DFT-HSE06 run on Ag₃P₁₁ [Cm, No. 8], biaxially strained by -4.5% in the (001) plane finished: calculated lowest direct bandgap = 1.751 eV
DFT (LDA) run on Sn₂SeTe [Cm, No. 8], +1% strain applied along the [100] axis finished: calculated lowest direct bandgap = 0.640 eV
DD-RSH-CAM run on CdZrO₃ [Pnma, No. 62], at p = 20 GPa finished: calculated lowest direct bandgap = 5.656 eV
rev-vdW-DF2 run on GeCl₂Br₂ [C2/c, No. 15], at p = 3 GPa finished: calculated lowest direct bandgap = 2.723 eV
SOGGA run on NaSnCl₃ [Pm, No. 6] finished: calculated lowest direct bandgap = 3.282 eV
rev-vdW-DF2 run on SnPb₇Se₄Te₄ [Pm, No. 6], biaxially strained by -2.4% in the (010) plane (remark: doubtful: the gap is so narrow that the bands may be crossed or inverted) finished: calculated lowest direct bandgap = 0.217 eV
DFT-r2SCAN run on NiMoCl₆ [R3̄, No. 148] (remark: doubtful: the gap is so narrow that the bands may be crossed or inverted) finished: calculated lowest direct bandgap = 0.334 eV
B1WC run on Ag₂InGaTe₄ [I4̄2m, No. 121] finished: calculated lowest direct bandgap = 0.667 eV [expt.: AgGa0.5In0.5Te2 (alloy, I-42d): band gap 1.16 eV (film, 295 K, optical absorption edge)]
DFT-HSE06 run on CdBiAsO₅ [P1̄, No. 2], biaxially strained by -3% in the (001) plane finished: calculated lowest direct bandgap = 4.574 eV
DD-r2SCANH run on C₁₈H₁₀Cl₂O₂S₂ [P1̄, No. 2], at p = 3 GPa finished: calculated lowest direct bandgap = 2.529 eV [expt.: C18H10Cl2O2S2 (P-1) at ambient pressure: optical gap 2.08 eV (295 K, optical spectroscopy)]
GLLB-SC run on epsilon-In₂S₃, +1% [112̄0] uniaxial strain, lateral dimensions fixed finished: calculated lowest direct bandgap = 1.693 eV [expt.: unstrained In2S3 (β, I41/amd): smallest direct gap 2.0 eV (300 K, optical)]
DFT-r2SCAN run on InHOSe [P2₁/m, No. 11] finished: calculated lowest direct bandgap = 1.285 eV